In6S7 (hexaindium heptasulfide) (space group P2_1/m, #11), on the lattice of In6Se7
functional: DFT-PBEsol
calculated minimum direct band gap: 0.549 eV
lab value: unstrained In6S7 (P21/m): band gap 0.64 eV (single crystal, electrical conductivity and Hall coefficient against temperature)

CdCo3O4 (space group Cm, #8)
functional: PET-OMat-S (machine-learned potential)
remark: not the ground state; without LO-TO splitting
ω_max(Γ): 501 1/cm

SrCdAsBr (space group Pmm2, #25)
functional: PBE+D3(BJ)
enthalpy of formation: -0.97 eV atom⁻¹

cubic BaZrO3 (space group Pm-3m), -2.25% biaxial strain in the (001) plane, other dimensions held
functional: DFT-PBE
minimum optical phonon frequency ω_min at the Γ point (imaginary modes negative): 100.1 1/cm
one-third of the trace of the high-frequency dielectric tensor: 4.870
lab value: unstrained BaZrO3 (Pm-3m): electronic permittivity 4

InAl5N6 (space group P3m1, #156), at 5 GPa
functional: DFT-PBEsol
minimum optical phonon frequency ω_min at the Γ point (imaginary modes negative): 75.21 1/cm
one-third of the trace of the high-frequency dielectric tensor: 5.048
n_avg (long-wavelength limit, mean over directions): 2.247

InGaBN3 (space group Cm, #8), on the lattice of InAlBN3
functional: DFT-PBE
calculated minimum direct band gap: 1.429 eV

Fe2CoPt2 (space group I4mm, #107)
functional: DFT-PBEsol
volume: 12.9 Å³/atom

Hf3S4Se2 (space group Cm)
functional: PBE+D3(BJ)
calculated minimum direct band gap: 0.930 eV